Computed values

With r2SCAN meta-GGA, we obtain for HfCo₈ [I4/mmm, #139] a largest atomic magnetic moment of 1.79 μ_B, a μ_0M of 1.38 T, an absolute value of the spin polarization at E_F of 70 % and an E(lowest non-FM order) − E(FM) of 149.3 meV per magnetic atom.
Calculations on AlCrV₂O₆ [R3, #146] with r2SCAN+U yield a ΔE_f of -2.67 eV atom⁻¹.
Calculations on AlSeBr₇ [R3m, #160] with r2SCAN+rVV10 yield a calculated E_gap of 1.58 eV.
Calculations on Swarts reagent (SbF₃) [Ama2, #40] with HSE06 hybrid DFT yield a calculated E_gap of 5.82 eV. As measured, it has an optical gap of 4.3 eV (UV-vis-NIR absorption edge).
Calculations on NaGaTe₂ [C2/c, #15] with r2SCAN meta-GGA yield a density of 4.72 g/cm^3 and a cohesive energy (E_coh) of 2.83 eV atom⁻¹.
Calculations on LiMn₃S₄ [I-42m, #121] with r2SCAN meta-GGA yield an average volume per atom of 20.6 Å³ per atom.
Calculations on Mg2CoH6 [Fm-3m] with r2SCAN meta-GGA yield a H s-projected DOS at the Fermi energy of 0.044 per eV per atom of any kind.
With r2SCAN+U+rVV10, we obtain for Ni4CrCl10 [C2/m] a maximum spin polarization of the current over all directions of 0.0 %, a max. AM spin splitting of 0.00 eV and an average altermagnetic spin splitting of 0.000 eV.